First-principles data

We ran DFT-PBE on Au6 Pd1 Pt1 (space group P4/mmm) (biaxially strained by +2.4% in the (001) plane) and found that its unit cell dimension a is 4.212 Å, its c-axis lattice parameter is 7.823 Å, its D_calc is 17.75 g cm⁻³, its average nearest-neighbor distance is 2.873 Å, its shortest Pt nearest-neighbour distance is 2.876 Å and its longest center-to-vertex distance in the Pt coordination polyhedron is 2.978 Å.

We ran DFT-PBEsol on C2 Si1 Ti1 (space group P6₃mc) and found that its unit cell dimension a is 3.221 Å, its c-axis lattice parameter is 10.29 Å, its D_calc is 3.591 g cm⁻³ and its average nearest-neighbor distance is 1.914 Å.

In the lab, Bi1 O3 Sc1 (C2) shows a volume of 13.73 Å³/atom (diffraction). We ran SevenNet-l3i5 (machine-learned potential) on Bi1 O3 Sc1 (space group Pnma) and found that its V/N is 13.4 Å3/atom.

We ran B3LYP on Al7P3As2Sb2 (space group R3m) (-4.5% biaxial strain in the (0001) plane, other dimensions held) and found that its theoretical minimum direct band gap is 2.085 eV.

We ran DFT-PBEsol on Ga1 In1 N1 Sb1 (space group P3m1) and found that its near-Fermi-level density of states (DOS, window half-width ≈ 0.2 eV) is 0.257 states/eV per atom.

When Ti2GaAl (space group P4/mmm) (+1.5% biaxial strain in the (001) plane) is calculated with DFT-PBEsol, the near-Fermi-level density of states (DOS, window half-width ≈ 0.2 eV) is 0.816 states/eV per atom, the strain energy Es is 3.948 meV per atom and the average in-plane normal stress (+ tensile, − compressive) is 2.619 GPa.

When IrIn (space group Pm-3m) (+1% biaxial strain in the (001) plane) is calculated with PET-OMat-S (machine-learned potential) (remark: without LO-TO splitting), the maximum zone-center phonon frequency (no LO-TO splitting) is 153 cm⁻¹.

We ran DFT-PBEsol on Ge2 N8 Pb1 Si3 (space group Pm) and found that its average of the 4 shortest interatomic distances from the Pb site is 2.100 Å.